cubic diamond (C), +0.8% biaxial strain in the (001) plane by PET-OMAD-S (machine-learned potential) -> average volume per atom 5.7 Å^3/atom; vs observed: unstrained C (Fd-3m): volume = 5.67 Å³/atom (diffraction)
Ba<sub>2</sub>CuO<sub>2</sub>Cl (R-3m), +1% uniaxial strain along [0001] by PET-MAD-S 1.6 (machine-learned potential) -> average volume per atom 25.2 Å^3/atom; vs observed: unstrained Ba2CuO2Cl (R-3m): volume = 24.99 Å³/atom (diffraction)
ordered Hf<sub>0.5</sub>Ti<sub>0.5</sub>Ge (P4/mmm) by PET-OMat-S (machine-learned potential) -> average volume per atom 18.9 Å^3/atom
Ta<sub>2</sub>NbN<sub>3</sub> (R32), +2.4% biaxial strain in the (0001) plane by MACE-MPA-0 (machine-learned potential) -> average volume per atom 11.3 Å^3/atom
MgO (Fm-3m) by PBE+D3 (remark: doubtful) -> average volume per atom 9.3 Å^3/atom; vs observed: volume = 9.34 Å³/atom (296 K, diffraction)
TiC<sub>2</sub> (P6/mmm) by GGA-PBEsol -> average volume per atom 7.7 Å^3/atom
antifluorite K<sub>2</sub>Te, -1% biaxial strain in the (001) plane by GGA-PBE -> average volume per atom 45.9 Å^3/atom; vs observed: unstrained K2Te (Fm-3m): volume = 46.50 Å³/atom (diffraction)
rocksalt ScSb by r²SCAN -> average volume per atom 25.4 Å^3/atom; vs observed: volume = 24.87 Å³/atom (diffraction)
Li<sub>2</sub>PdSb (F-43m) by PET-OMAD-S (machine-learned potential) -> average volume per atom 15.6 Å^3/atom
ordered Ge<sub>0.25</sub>Si<sub>0.75</sub> (P3m1) by GGA-PBE -> average volume per atom 21.3 Å^3/atom
NaLi<sub>2</sub>As (Fm-3m) by DFT-LDA -> average volume per atom 15.5 Å^3/atom
dhcp Ag, started as P63/mmc by GGA-PBEsol -> average volume per atom 16.7 Å^3/atom; vs observed: volume = 18.04 Å³/atom (diffraction)
ordered In<sub>0.25</sub>Al<sub>0.75</sub>P (P-43m) by optB88-vdW -> average volume per atom 22.5 Å^3/atom
LiBaAs (P-6m2), at 1.5 GPa by PET-OMAD-S (machine-learned potential) -> average volume per atom 25.3 Å^3/atom
B2 MgAg by PBE+D3(BJ) -> average volume per atom 17.5 Å^3/atom; vs observed: volume = 18.16 Å³/atom (diffraction)
rock-salt BaSe (Fm-3m) by GGA-PBEsol -> average volume per atom 35.3 Å^3/atom; vs observed: volume = 35.94 Å³/atom (diffraction)
Pb (Fm-3m) by GGA-PBE -> average volume per atom 31.9 Å^3/atom; vs observed: volume = 30.32 Å³/atom (diffraction)
zincblende ZnSe (F-43m), at 2 GPa by PET-MAD-S 1.6 (machine-learned potential) -> average volume per atom 22.0 Å^3/atom; vs observed: ZnSe (F-43m) at ambient pressure: volume = 22.76 Å³/atom (diffraction)
A15 Zr3Au (Pm-3n) by GGA-PBE -> average volume per atom 21.1 Å^3/atom; vs observed: volume = 20.64 Å³/atom (diffraction)
YSi2 (P6/mmm) by GGA-PBEsol -> average volume per atom 18.6 Å^3/atom; vs observed: volume = 17.71 Å³/atom (diffraction)
LiAlSi (P4/nmm) by PBE+D3(BJ) -> average volume per atom 16.8 Å^3/atom; vs observed: LiAlSi (F-43m): volume = 17.38 Å³/atom (diffraction)
tetragonal PdF<sub>2</sub> by GGA-PBEsol -> average volume per atom 13.5 Å^3/atom; vs observed: volume = 13.64 Å³/atom (diffraction)
CaMg<sub>2</sub>Bi<sub>2</sub> (P-3m1), at 4 GPa by DFT-LDA -> average volume per atom 26.2 Å^3/atom; vs observed: CaMg2Bi2 (P-3m1) at ambient pressure: volume = 29.57 Å³/atom (173 K, diffraction)
TlI (Cmcm) by GGA-PBEsol -> average volume per atom 37.0 Å^3/atom; vs observed: volume = 38.86 Å³/atom (diffraction)
Ag<sub>3</sub>Pd (Pm-3m) by GGA-PBEsol -> average volume per atom 16.0 Å^3/atom
CaF2-type PtGa<sub>2</sub>, +1% biaxial strain in the (110) plane by GGA-PBE -> average volume per atom 18.4 Å^3/atom; vs observed: unstrained PtGa2 (Fm-3m): volume = 17.21 Å³/atom (diffraction)
face-centered cubic Au, +2% biaxial strain in the (001) plane by GGA-PBEsol -> average volume per atom 17.1 Å^3/atom; vs observed: unstrained Au (Fm-3m): volume = 16.96 Å³/atom (diffraction)
Na<sub>2</sub>HgO<sub>2</sub> (I4/mmm) by PET-OMAD-S (machine-learned potential) -> average volume per atom 15.4 Å^3/atom; vs observed: volume = 15.49 Å³/atom (diffraction)
purple plague (AuAl<sub>2</sub>) (Fm-3m) by GGA-PBEsol -> average volume per atom 18.0 Å^3/atom; vs observed: volume = 18.00 Å³/atom (diffraction)
WRuCuAl<sub>5</sub> (P4/mmm) by GGA-PBEsol -> average volume per atom 14.0 Å^3/atom
wurtzite AlP (P63mc) by PET-OMat-S (machine-learned potential) -> average volume per atom 20.9 Å^3/atom
YGaN2 (P-4m2) by GGA-PBEsol -> average volume per atom 14.4 Å^3/atom